First-principles data

Calculations on HfZr2O6 (Cm) with r2SCAN+D3(BJ) yield a low-frequency dielectric constant of 21.3.

With rSCAN, we obtain for AlB2-type ZrB2 a density of states within about 0.2 eV of the Fermi energy of 0.102 states/eV per atom.

Calculations on TlHBr2 (I4/mcm) with r²SCAN yield a conduction-band effective mass of 0.31 m0.

Calculations on GeSi3 (R3m, #160) (-1.6% (0001) biaxial strain) with vdW-DF3-opt1 yield a ΔE vs. the undeformed cell of 6.993 meV per atom and an average in-plane stress (tensile positive) of -3.451 GPa.

Calculations on MgP4O8 (P-1, #2) with HSE06 yield an E_form of -1.43 eV per atom.

With r²SCAN, we obtain for Ni2CuGa (P4/mmm) (+6.75% shear strain between [110] and [001]) a softest optical mode frequency at q = 0 (negative if unstable) of 156.7 cm⁻¹.

With LDA, we obtain for NiB (Cmcm) an average volume per atom of 7.7 A^3/atom. As measured, it has a volume of 8.02 Å³/atom (diffraction).

Calculations on Sr5LaMg2Ag4 (I4/mmm, #139) with r²SCAN yield an E_form of -0.17 eV per atom.

With rVV10, we obtain for Pb2SnBr6 (R-3m, #166) (P = 1 GPa) an average volume per atom of 33.7 A^3/atom.

Calculations on Sn4SSe3 (Pmmm, #47) (in the Pb4SSe3 lattice) with PBEsol yield a softest optical mode frequency at q = 0 (negative if unstable) of -107.2 cm⁻¹.

With HSE06, we obtain for LiHg2BSe4 (I-4, #82) (+1.5% (001) biaxial strain) a softest optical mode frequency at q = 0 (negative if unstable) of 32.41 cm⁻¹.

With r²SCAN, we obtain for Cs2KSbF6 (Fm-3m) an average volume per atom of 21.2 A^3/atom.

Calculations on Pt3Cd (Cmmm) with HSEsol+SOC yield a computed band-gap energy of 0.00 eV.

With TPSS, we obtain for Ti3NbPd2 (P4/mmm, #123) a density of states within about 0.4 eV of the Fermi energy of 1.278 states/eV per atom.

With r2SCAN+D3(BJ)-ATM, we obtain for CdHg2MgTe4 (I-4, #82) an average volume per atom of 34.5 A^3/atom.

Calculations on NiInSn (I4/mmm) with PBEsol (remark: without LO-TO splitting) yield a highest-frequency Γ mode without LO–TO splitting of 187 cm⁻¹.

With PBEsol, we obtain for CrB-type YGe (Cmcm, #63) ((001)-plane biaxial strain: +1.6%, cell clamped out of plane) a softest optical mode frequency at q = 0 (negative if unstable) of 102.4 cm⁻¹.

Calculations on PdAlSn (F-43m, #216) with r²SCAN yield a bulk modulus K of 111 GPa.

With SevenNet-0 (machine-learned potential), we obtain for Ba2MgTe2I2 (I4/mmm, #139) (remark: without LO-TO splitting) a highest-frequency Γ mode without LO–TO splitting of 241 cm⁻¹.

With BLYP, we obtain for Sr2PdAl2Ga (P-6m2, #187) a density of states within about 0.2 eV of the Fermi energy of 0.698 states/eV per atom.

Calculations on BeCdGe2As4 (I-4, #82) (uniaxially strained by +1% along [001]) with r²SCAN yield a softest optical mode frequency at q = 0 (negative if unstable) of 71.25 cm⁻¹.

With r2SCAN-L, we obtain for Pt2CdCu (P4mm) a density of states within about 0.2 eV of the Fermi energy of 0.482 states/eV per atom and a Fermi-surface average of vF of 6.826 10⁵ m/s.

With HSE12+SOC, we obtain for In2WO6 (P-31m, #162) (remark: doubtful) a conduction-band effective mass of 0.81 m0.

Calculations on SnO2 (Cc) with r²SCAN yield a mean Sn-site bond distance (CN = 4) of 1.940 angstrom.

With SevenNet-0+D3(BJ) (machine-learned potential), we obtain for AgZnInSeS2 (P1, #1) a Hill shear modulus of 13.74 GPa, an E_Hill of 38.20 GPa, a largest normal-mode wavenumber at the simulation cell's Brillouin-zone center of 306.9 cm⁻¹, a ΔH_mix relative to AgZnInS3 (Cm) and AgZnInSe3 (Cm) of 2.248 meV per atom, a ν (Hill average) of 0.390 and a longitudinal acoustic velocity (polycrystalline average) of 3.887 km/s.

With PBEsol, we obtain for chalcopyrite CdSiP2 a softest optical mode frequency at q = 0 (negative if unstable) of 64.16 cm⁻¹, a lattice thermal conductivity (κxx + κyy + κzz)/3 at room temperature of 12.44 W/m·K, a phonon thermal conductivity κph in the plane normal to c at room temperature of 12.84 W/m·K, a c-axis lattice thermal conductivity at room temperature of 11.62 W/m·K and an orientation-averaged phonon thermal conductivity at room temperature for isotopically pure material of 12.81 W/m·K. Experimentally, it has a thermal conductivity of 13.6 W/(m K) (295 K) and a thermal conductivity of 13.6 W/(m K) (chalcopyrite, single crystal).

Calculations on Hf2SnS4Se2 (P-3m1, #164) with SCAN+rVV10 yield an average volume per atom of 23.6 A^3/atom.

With PET-OMat-S (machine-learned potential), we obtain for Ga4Se3S5 (P1, #1) (+2.4% (001) biaxial strain) an average volume per atom of 26.1 A^3/atom.

With MACE-MPA-0+D3(BJ) (machine-learned potential), we obtain for MgAl2O4 spinel (Fd-3m) an E_form of -3.21 eV per atom. When it is measured, the formation enthalpy is -2307.8 kJ/mol (spinel).

Calculations on CaSc2Au3 (P4/mmm, #123) (in the CaY2Au3 lattice) with HISS yield a density of states within about 0.2 eV of the Fermi energy of 0.569 states/eV per atom.

Calculations on BaPdSiGe2 (I4mm) (+2% biaxial strain in the (100) plane) with MS0 yield a density of states within about 0.2 eV of the Fermi energy of 0.366 states/eV per atom, a ΔE vs. the undeformed cell of 6.444 meV per atom and an average in-plane stress (tensile positive) of 2.200 GPa.

Calculations on BiSb3S6 (Cm, #8) with PET-OMAD-S+D3(BJ) (machine-learned potential) yield a bulk modulus K of 45 GPa.